Computed values

According to evGW@r2SCAN, ZnCd4SSe4 in Imm2, orthorhombic (sheared by +3% between the [100] and [010] axes) has a calculated smallest direct gap of 1.722 eV.

At the WC level, Be2SnGeP4 in I-4 (-1% biaxial strain in the (001) plane) shows a calculated smallest direct gap of 1.096 eV.

At the DFT (PBEsol) level, Ga4N3P in I-42m, tetragonal shows a calculated smallest direct gap of 0.723 eV.

According to MS2, PbSnTeSe in P2_1/m, monoclinic (sheared by +1.2% between the [100] and [010] axes) has a calculated smallest direct gap of 0.232 eV.

At the DFT (LDA) level, In2As2STe5 in R3m, rhombohedral (remark: doubtful: the gap is so narrow that the bands may be crossed or inverted) shows a calculated smallest direct gap of 0.467 eV.

According to hybrid DFT (HSE06), Rb2NaIrCl6 in I4/m, tetragonal has a calculated smallest direct gap of 3.208 eV, a shear modulus (Hill average) of 7.58 GPa, a Young's modulus (Hill average) of 20.43 GPa, an elastic constant C11 of 36.12 GPa, an elastic constant C12 of 15.86 GPa and an elastic constant C13 of 16.19 GPa.

At the rVV10 level, rhombohedral bismuth(III) telluride (uniaxially strained by +3% along [11-20], zero transverse strain) shows a calculated smallest direct gap of 0.149 eV. Experiment gives unstrained Bi2Te3 (R-3m) a smallest direct gap of 0.18 eV.

At the HSE06+D3(BJ) level, Al4S4TeSe in Cm, monoclinic (biaxial ε_∥ = -1.5%, (100) plane) shows a calculated smallest direct gap of 1.736 eV, an energy relative to the unstrained cell of 5.026 meV/atom and a mean in-plane stress, positive in tension of -2.621 GPa.

According to HISS, Ga5C3N in P63mc (on the lattice of Al5C3N) has a calculated smallest direct gap of 2.256 eV.

According to HSEsol, In2AlN3 in P-3m1 has a calculated smallest direct gap of 2.244 eV.

According to HISS, SrHfP2O8 in C2/m has a calculated smallest direct gap of 7.574 eV.

According to AM05, RbNa2CuO2 in I4/mmm, tetragonal has a calculated smallest direct gap of 2.032 eV.

At the DFT (r2SCAN) level, Pb2MgSnSe4 in P2/m, monoclinic (+1.5% strain applied along the [010] axis) (remark: doubtful: the gap is so narrow that the bands may be crossed or inverted) shows a calculated smallest direct gap of 0.095 eV.

According to TASK, ScInS2 in R-3m has a calculated smallest direct gap of 1.959 eV.

At the hybrid DFT (HSE06) level, Cu2BeSiS3Se in Cm, monoclinic shows a calculated smallest direct gap of 2.542 eV.

At the hybrid DFT (HSE06) level, HgP2 in P63/mmc (remark: doubtful: it relaxed to a cell whose proportions differ from the given one's by over 8%) shows a calculated smallest direct gap of 0.875 eV.

According to mTASK, NaBeP in P-6m2, hexagonal has a calculated smallest direct gap of 3.435 eV.

According to HSEsol, InAlSb2 in R3m, rhombohedral (-0.8% strain applied along the [11-20] axis) has a calculated smallest direct gap of 0.928 eV.

At the DFT (LDA) level, Cd4SSeTe2 in R3m, rhombohedral (remark: doubtful: the gap is so narrow that the bands may be crossed or inverted) shows a calculated smallest direct gap of 0.060 eV.

At the hybrid DFT (HSE06) level, Cs2Li4Br5Cl in I-42m shows a calculated smallest direct gap of 5.888 eV.

At the HSEsol level, Cs2LiScCl6 in P-3m1, trigonal shows a calculated smallest direct gap of 5.456 eV.

According to sX-LDA, β-cristobalite silicon dioxide in I-42d, tetragonal (-1% strain applied along the [110] axis) has a calculated smallest direct gap of 7.418 eV. In experiments on unstrained SiO2 (P42/mnm), the optical gap is 8.75 eV (single crystal, 290 K, optical absorption threshold).

At the DFT (PBEsol) level, CdGa2Se2Te2 in C2, monoclinic (lattice fixed to that of MgGa2Se2Te2) shows a calculated smallest direct gap of 1.035 eV.

At the r2SCAN+rVV10 level, CaSc2ZrO6 in R-3 shows a calculated smallest direct gap of 4.964 eV.